Compound & Space group & Case & Functional & Remark & Result & lab value \\
\hline
In4Al2As3P3 & P3m1 & - & r2SCAN & - & volume per atom 25.2 Å³/atom & - \\
Cu$_{2}$LaPd & #160 & - & PBEsol & without LO-TO splitting & highest Γ-point phonon frequency 227 1/cm & - \\
C$_{4}$CaSe$_{4}$ & #141 & - & BEEF-vdW & - & ΔH$_{f}$ 0.14 eV/atom & - \\
Ga2AlNP2 & Imm2 & - & PBEsol & - & aggregate compressional wave velocity V$_{P}$ 6.809 km s⁻¹; transverse acoustic velocity v$_{T}$ in polycrystalline form 3.844 km s⁻¹; θ$_{D}$ from the mean sound velocity 499.2 K & - \\
O$_{8}$PSr$_{3}$V & #160 & 2.5 GPa & PBEsol & - & volume per atom 12.9 Å³/atom & - \\
In$_{4}$NiPd & #123 & - & HSE12s+SOC & - & computed band-gap energy 0.00 eV & - \\
TiMo2 & Cmme & - & r2SCAN+SOC & - & near-Fermi-level density of states (DOS, window half-width ≈ 0.2 eV) 1.152 states/eV per atom & - \\
ordered Sn$_{0.25}$Si$_{0.75}$ & #187 & +1% strain along [0001], no Poisson relaxation & r2SCAN & - & near-Fermi-level density of states (DOS, window half-width ≈ 0.2 eV) 0.097 states/eV per atom; strain energy per atom 1.267 meV/atom; longitudinal stress in uniaxial tension (+) or compression (−) 1.758 GPa & - \\
ZrTi2AlB & P4/mmm & - & PET-MAD-S 1.6 (machine-learned potential) & without LO-TO splitting & highest Γ-point phonon frequency 628 1/cm & - \\
InTiZr$_{2}$ & #123 & - & WC & - & near-Fermi-level density of states (DOS, window half-width ≈ 0.2 eV) 0.972 states/eV per atom; Fermi-surface average of v$_{F}$ 2.897 10⁵ m/s & - \\
Cd$_{5}$S$_{2}$SeTe$_{2}$ & #160 & - & Stillinger-Weber (force field) & - & B$_{0}$ 49 GPa & - \\
NiO$_{6}$SrTe & #149 & biaxial ε$_{∥}$ = +2.4%, (0001) plane & r2SCAN+rVV10 & - & volume per atom 13.4 Å³/atom & - \\
B$_{2}$GaN$_{2}$P & #119 & biaxial ε$_{∥}$ = -0.5%, (110) plane & r2SCAN & - & out-of-plane strain ε$_{⊥}$ for the (110) orientation 0.343 % & - \\
Ag$_{5}$Al & #123 & 3 GPa & PBEsol & - & lowest optical phonon frequency at Γ (imaginary shown as negative) 61.95 1/cm & - \\
Al$_{2}$Ir$_{6}$Zn$_{3}$Zr & #71 & - & PBEsol & - & near-Fermi-level density of states (DOS, window half-width ≈ 0.4 eV) 0.240 states/eV per atom; G$_{VRH}$ 107.6 GPa; Young's modulus (Voigt–Reuss–Hill average) 280.4 GPa; maximum phonon frequency at Γ (simulation cell) 329.9 1/cm; mixing energy relative to Ir$_{2}$ZnAl and Ir$_{2}$ZnZr in the Fm$\bar{3}$m structure -8.098 meV/atom; polycrystalline Poisson's ratio ν (Hill average) 0.303 & - \\
AuCsF$_{6}$ & #166 & biaxial ε$_{∥}$ = -1%, (0001) plane & r2SCAN & - & strain energy per atom 0.504 meV/atom; mean in-plane stress (negative in compression) -0.453 GPa & - \\
Ag$_{3}$Mg & #194 & same cell size and shape as PdAg$_{3}$ & PBEsol & - & near-Fermi-level density of states (DOS, window half-width ≈ 0.2 eV) 0.256 states/eV per atom & - \\
AgMoTaW & #47 & - & HSE06 & - & computed band-gap energy 0.00 eV & - \\
Na3As-type Li$_{3}$P & - & - & LDA & - & computed band-gap energy 0.51 eV & - \\
AsB$_{2}$Cs$_{6}$P$_{3}$ & #1 & - & PBEsol & - & G$_{VRH}$ 6.71 GPa; Young's modulus (Voigt–Reuss–Hill average) 17.67 GPa; polycrystalline Poisson's ratio ν (Hill average) 0.316; aggregate compressional wave velocity V$_{P}$ 2.556 km s⁻¹; transverse acoustic velocity v$_{T}$ in polycrystalline form 1.326 km s⁻¹ & - \\
F$_{4}$SbTl & #5 & same cell size and shape as TlAsF$_{4}$ & rSCAN & - & computed minimum direct band gap 4.126 eV & - \\
AsPRh$_{2}$Ti$_{2}$ & #115 & - & PET-OMAD-S (machine-learned potential) & - & lowest optical phonon frequency at Γ (imaginary shown as negative) 132.8 1/cm & - \\
ScAg2In & Fm-3m & - & r2SCAN-L & - & volume per atom 19.4 Å³/atom & volume = 18.97 Å³/atom (diffraction) \\
Cd$_{5}$S$_{2}$Se$_{2}$Te & #119 & - & HSE06 & - & computed band-gap energy 1.34 eV & - \\
Cd4SiGeO8 & F-43m & - & MACE-MPA-0 (machine-learned potential) & - & B$_{0}$ 139 GPa & - \\
BaBeGeO$_{4}$ & #8 & same cell size and shape as BaBeSiO$_{4}$ & HSE06 & - & computed band-gap energy 6.01 eV & - \\
LiIBr2 & P63/mmc & -1% uniaxial strain along [1-100] & revPBE0 & - & computed minimum direct band gap 2.503 eV & - \\
HfMg$_{2}$OS$_{3}$ & #8 & - & r2SCAN+D3(BJ) & - & volume per atom 20.4 Å³/atom & - \\
HgPb$_{2}$Se$_{2}$Te & #164 & - & r2SCAN-L & doubtful: the gap is so narrow that the bands may be inverted & directionally averaged hole effective mass (harmonic mean) 0.640 m_0 & - \\
NaScTe$_{2}$ & #166 & - & r2SCAN & - & density 4.631 g cm⁻³; mean NN distance 3.016 Å; a 4.236 Å; lattice constant c 22.37 Å; Sc-site bond length averaged over the 6 nearest neighbours 2.952 Å & - \\
AlAs & #136 & - & DD-r2SCANH & - & computed minimum direct band gap 2.510 eV & AlAs (zincblende, F-43m): smallest direct gap = 3.03 eV (300 K, excitonic gap, photoluminescence) \\
GaRh$_{4}$TiZn$_{2}$ & #123 & - & r2SCAN & - & ρ(300 K) 7.5 micro-ohm cm & - \\